Computed values

Within SevenNet-l3i5 (machine-learned potential), Al2 La1 O6 Y1 (R32) is found to have a volume of 10.8 Å³ per atom. Within DFT (PBEsol), Au5 Zn3 (P4/mmm) (biaxially strained by +0.5% in the (001) plane) is found to have a volume of 15.8 Å³ per atom. Within r2SCAN meta-GGA, Na2 S4 Si1 Zn1 (I-4) (under 2 GPa) is found to have a volume of 20.8 Å³ per atom. CsRbHgTe (P4222) was studied in r2SCAN meta-GGA, where its volume equals 42.9 Å³ per atom. Within DFT (PBEsol), Cs2 S4 U1 (I4/mmm) is found to have a volume of 32.5 Å³ per atom. Within PET-MAD-S 1.6 (machine-learned potential), Ga2 N1 Zn4 (I41/amd) is found to have a volume of 14.5 Å³ per atom. Al1 Co1 Pt1 Ti1 (F-43m) (under uniaxial strain of +1.2% in the [001] direction) was studied in EAM (force field), where its volume equals 14.8 Å³ per atom. Au1 Sc1 Sn1 (P63/mmc) was studied in OFR2, where its volume equals 20.4 Å³ per atom. When Au1 Sc1 Sn1 (F-43m) is measured, the volume is 22.04 Å³/atom (diffraction). F1 Ge1 O3 Pb1 Tl1 (P-6m2) (under 15 GPa) was studied in DFT (PBEsol), where its volume equals 16.1 Å³ per atom. Within r²SCAN+D3(BJ), Al3B5N6As2 (Pmm2) is found to have a volume of 13.0 Å³ per atom. Rb2LiAuH6 (I4/mmm) (-1% uniaxial strain along [100]) was studied in PET-OMat-S (machine-learned potential), where its volume equals 16.6 Å³ per atom. Within SevenNet-0 (machine-learned potential), Bi1 Er1 Zr1 (P4/nmm) (under 3 GPa) is found to have a volume of 25.5 Å³ per atom.